First-principles data

compound; space group; case; theory; remark; result; experimental value
Al₂Zn₃S₆; #146; -; evGW0; -; calculated band gap 4.5 eV; -
Hf₃O₃N₂; #63; -; DFT-HSE06; -; "lattice thermal conductivity along a at 300 K by the Boltzmann equation in HSE06 17.32 W/(m K); lattice thermal conductivity along b at 300 K by the Boltzmann equation in HSE06 12.91 W/(m K); lattice thermal conductivity along c at 300 K by the Boltzmann equation in HSE06 18.39 W/(m K); free path beyond which half of the heat is carried at 300 K by the Boltzmann equation in HSE06 108.4 nm; mean lattice thermal conductivity with one isotope of each element at 300 K by the Boltzmann equation in HSE06 16.27 W/(m K); share of the heat-carrying phonons' scattering that is by four-phonon collisions at 300 K by the Boltzmann equation in HSE06 5.0 %"; -
TiYB₄; #65; -; DFT-r2SCAN; -; formation energy -0.8 eV/atom; -
PaCF; #166; -; DFT-r2SCAN; -; "shear modulus 72 GPa; Young's modulus 187 GPa"; -
ScInTe3; Cmc21; -; HSEsol; -; calculated band gap 1.2 eV; -
Zn₄Te₃S; #31; -; DFT-r2SCAN; without LO-TO splitting; highest zone-center phonon frequency 290 cm-1; -
half-Heusler PtYSb; -; -; r2SCANh; -; calculated band gap 0.9 eV; band gap = 0.16 eV (high-temperature resistivity)
In₈SbAs₇; #216; -; DFT-r2SCAN; -; formation energy -0.4 eV/atom; -
InGeTe3; P-31m; -; DFT-r2SCAN; -; electronic permittivity by r2SCAN 11.80; -
Pb3CdSe4; Cmmm; carriers: holes, per-atom: 0.05; DFT-r2SCAN; -; "superconducting temperature with 0.05 holes per atom in r2SCAN 2.5 K; superconducting temperature by anisotropic theory with 0.05 holes per atom in r2SCAN 3.0 K; electron-phonon coupling λ with 0.05 holes per atom in r2SCAN 0.659; logarithmic mean energy of the phonons that couple with 0.05 holes per atom in r2SCAN 7.9 meV"; -
Sr₂CuO₆H₆; #14; -; PBEsol, on the structure from r2SCAN+U, of the electrons alone, at long wavelengths; -; "refractive index in PBEsol 1.873; birefringence in PBEsol 0.092"; -
Sr₃Ge₂O₇; #139; -; DFT-HSE06; -; calculated least direct gap 4.04 eV; -
FeAl5; I4/mcm; -; Meep, on r2SCAN; -; "wire-grid extinction ratio at 193 nm 11.7 dB; wire-grid transmittance at 193 nm 31 %"; -
Ni₃Fe₂; #12; -; DFT-r2SCAN; -; volume 11 Å³/atom; -
In₆Au₄Rb; #187; -; the Boltzmann equation for a metal (on r2SCAN's electron-phonon coupling, with PBEsol's spin-orbit correction); -; "mean free path of electrons at 300 K in r2SCAN, with any correction for spin-orbit coupling 9.6 nm; phonon-limited resistivity at 300 K in r2SCAN, with any correction for spin-orbit coupling 20.18 μΩ cm; resistivity at 300 K of a square wire 8 nm wide in r2SCAN, with any correction for spin-orbit coupling 24.7 μΩ cm; Drude lifetime of the electrons at 300 K in r2SCAN, with any correction for spin-orbit coupling 10.0 fs; ratio of the highest to the lowest resistivity by direction 2.06; phonon-limited resistivity at 300 K along the best direction 13.25 μΩ cm"; -
Sn₃Mg₅K₂; #139; -; DFT-r2SCAN; -; volume 29 Å³/atom; -